Calculations on shandite-type Ni3S2Sn2 with DFT-r2SCAN yield a volume of 16 Å³/atom. When it is measured, the volume is 16.25 Å³/atom (diffraction).
With DFT-r2SCAN, we obtain for orthorhombic YZr [Pbcm, no. 57] a net magnetic moment of 0.1 μB/atom.
Calculations on tetragonal lanthanum vanadate [I41/amd, no. 141] with DFT-HSE06 (remark: without LO-TO splitting) yield a highest zone-center phonon frequency of 909 cm-1. Measurements on LaVO4 (P21/c) find a highest zone-centre phonon of 882 cm⁻¹ (single crystal, polarized Raman).
With DFT-HSE06, we obtain for orthorhombic AgHgIS [P212121, no. 19] a theoretical least direct gap of 2.56 eV, a density of 6.21 g/cm³ and an energy above competing phases of -2 meV/atom. In experiments on AgHgIS (high-temperature orthorhombic), the density is 6.67 g/cm³ (directly measured density).
With DFT-r2SCAN, we obtain for orthorhombic Hf4MnN2 [Cmcm, no. 63] a net magnetic moment of 0.0 μB/atom.
Calculations on tetragonal Hg6Pr(100) [P4/mmm, no. 123] with DFT-r2SCAN yield a surface energy of 0.5 J/m2.
Calculations on orthorhombic GaLa3Te2 [Fddd, no. 70] with DFT-HSE06 yield a net magnetic moment of 0.0 μB/atom.
With r2SCAN+rVV10, we obtain for trigonal GaInTe [P3m1, no. 156] a volume of 27 Å³/atom.